{"compound": "tetragonal MgGeBi₂", "space_group": "P4/nmm", "method": "r2SCAN+rVV10", "E_form [eV atom⁻¹]": 0.03}
{"compound": "tetragonal Ta₃Bi₅", "space_group": "P4/mmm", "method": "r2SCAN+rVV10", "total magnetic moment per atom [μB/atom]": 0.00}
{"compound": "monoclinic Zn₂PdIrS₅", "space_group": "C2", "method": "r2SCAN+rVV10", "computed energy band gap [eV]": 0.00}
{"compound": "tetragonal Cs₃Na₂Mn₂F₉", "space_group": "I4/mmm", "method": "r2SCAN+U", "maximum on-site magnetic moment [μ_B]": 4.24, "magnetization [T]": 0.00, "min(E_non-FM) − E_FM [meV per magnetic atom]": -19}
{"compound": "orthorhombic HfNi₂N", "space_group": "Cmcm", "method": "DFT-r2SCAN", "average volume per atom [A^3/atom]": 11.3}
{"compound": "tetragonal Fe₄Al₅", "space_group": "I4/mmm", "method": "DFT-r2SCAN", "bulk modulus B_0 [GPa]": 134}
{"compound": "AlGeSe", "space_group": "R-3m", "method": "DFT-r2SCAN", "electronic part of the relative permittivity at the r²SCAN level": 7.56}
{"compound": "orthorhombic Ti₂NbMo", "space_group": "Imm2", "method": "anisotropic Eliashberg theory in r2SCAN", "Tc within anisotropic Migdal-Eliashberg theory at the r2SCAN level [K]": 13.3, "lab value": "Ti0.50Nb0.25Mo0.25 (alloy, Im-3m): superconducting temperature = 4.3 K (annealed 1100 C, quenched, cold drawn 99.9%; nominal composition)"}
{"compound": "orthorhombic K₂CoP", "space_group": "Amm2", "method": "DFT-PBEsol", "total magnetic moment per atom [μB/atom]": 0.00}
{"compound": "triclinic Ga₃P₄", "space_group": "P1", "method": "r2SCAN+rVV10", "total magnetic moment per atom [μB/atom]": 0.00}
{"compound": "monoclinic MgCoFe₂Mo₂O₈", "space_group": "C2/m", "method": "r2SCAN+U", "modulus of rigidity [GPa]": 68, "tensile modulus [GPa]": 182}
{"compound": "Al2B", "space_group": "I4/m", "method": "DFT-r2SCAN", "E_form [eV atom⁻¹]": 0.22}
{"compound": "rhombohedral TlAgZn₂O₄", "space_group": "R3̄m", "method": "DFT-r2SCAN", "remark": "the crystal is unstable", "energy to release solid Zn [eV per Zn atom]": 2.97}
{"compound": "rhombohedral Al₃VO₇", "space_group": "R3m", "method": "DFT-r2SCAN", "bulk modulus B_0 [GPa]": 169}
{"compound": "Th3TlC", "space_group": "Pm-3m", "method": "DFT-r2SCAN", "average volume per atom [A^3/atom]": 26.4}
{"compound": "CaSn3", "space_group": "Pm-3m", "method": "DFT-PBEsol", "bulk modulus B_0 [GPa]": 51}
{"compound": "Ga3Te2", "space_group": "P-3m1", "method": "r2SCAN+rVV10", "E_form [eV atom⁻¹]": -0.31}
{"compound": "monoclinic Ag₂Cu(SO₄)F₂", "space_group": "Cm", "system": "start: HSE06", "method": "spin-polarised G0W0@HSE06 (with r2SCAN+U's spin-orbit coupling added)", "SOC-corrected G₀W₀ bandgap (HSE06 starting point) [eV]": 5.36, "conduction band edge spin splitting (HSE06+G0W0 with SOC) [eV]": 0.21, "HSE06+G0W0+SOC energy of the lowest empty d level relative to the conduction band minimum [eV]": 0.34}
{"compound": "YCo4Al8", "space_group": "I4/mmm", "method": "DFT-r2SCAN", "total magnetic moment per atom [μB/atom]": 0.00}
{"compound": "monoclinic AlTi₃O₆", "space_group": "P2/c", "method": "DFT-r2SCAN", "bulk modulus B_0 [GPa]": 235}
{"compound": "rhombohedral VPt₂Al₃", "space_group": "R3̄m", "method": "DFT-r2SCAN", "theoretical density [g/cm³]": 9.13, "energy above the lowest-energy combination of other phases [meV atom⁻¹]": 75, "cohesive energy of the solid [eV atom⁻¹]": 5.33, "D(E_F) [per eV per atom]": 0.38}
{"compound": "IrTeF7", "space_group": "P21/c", "method": "r2SCAN+rVV10", "E_form [eV atom⁻¹]": -1.91}
{"compound": "orthorhombic CaAgCoF₆", "space_group": "Pca2₁", "method": "r2SCAN+U", "average volume per atom [A^3/atom]": 12.9}
{"compound": "rhombohedral Pb₂PoS", "space_group": "R3̄m", "method": "r2SCAN+rVV10", "bulk modulus B_0 [GPa]": 49}
{"compound": "Ti8MnCu7", "space_group": "P4mm", "method": "DFT-r2SCAN", "total magnetic moment per atom [μB/atom]": 0.00}
{"compound": "cubic Mn₃Ni₂₄Ge₄Sb", "space_group": "Pm3̄m", "method": "DFT-r2SCAN", "average volume per atom [A^3/atom]": 11.3}
{"compound": "SrSi2B2O8", "space_group": "Pnma", "method": "DFT-r2SCAN", "average volume per atom [A^3/atom]": 11.1, "lab value": "volume = 11.08 Å³/atom (diffraction)"}
{"compound": "tetragonal Fe₄Ni₂Pt", "space_group": "P4/mmm", "method": "DFT-r2SCAN", "modulus of the electron spin polarization P(E_F) [%]": 53}
{"compound": "rhombohedral Be₄P₂S", "space_group": "R3̄m", "method": "r2SCAN+rVV10", "total magnetic moment per atom [μB/atom]": 0.00}
{"compound": "tetragonal Mg₃CoFe₈O₁₆", "space_group": "I4̄2d", "method": "r2SCAN+U", "average volume per atom [A^3/atom]": 10.8}
{"compound": "monoclinic BaNiTe₃", "space_group": "P2₁/c", "method": "DFT-r2SCAN", "theoretical density [g/cm³]": 5.99, "energy above the lowest-energy combination of other phases [meV atom⁻¹]": 33, "cohesive energy of the solid [eV atom⁻¹]": 3.65, "D(E_F) [per eV per atom]": 0.30}
{"compound": "tetragonal Ca₃Sb", "space_group": "P4₂/n", "method": "DFT-r2SCAN", "remark": "the magnetic order is undecided", "total magnetic moment per atom [μB/atom]": 0.04}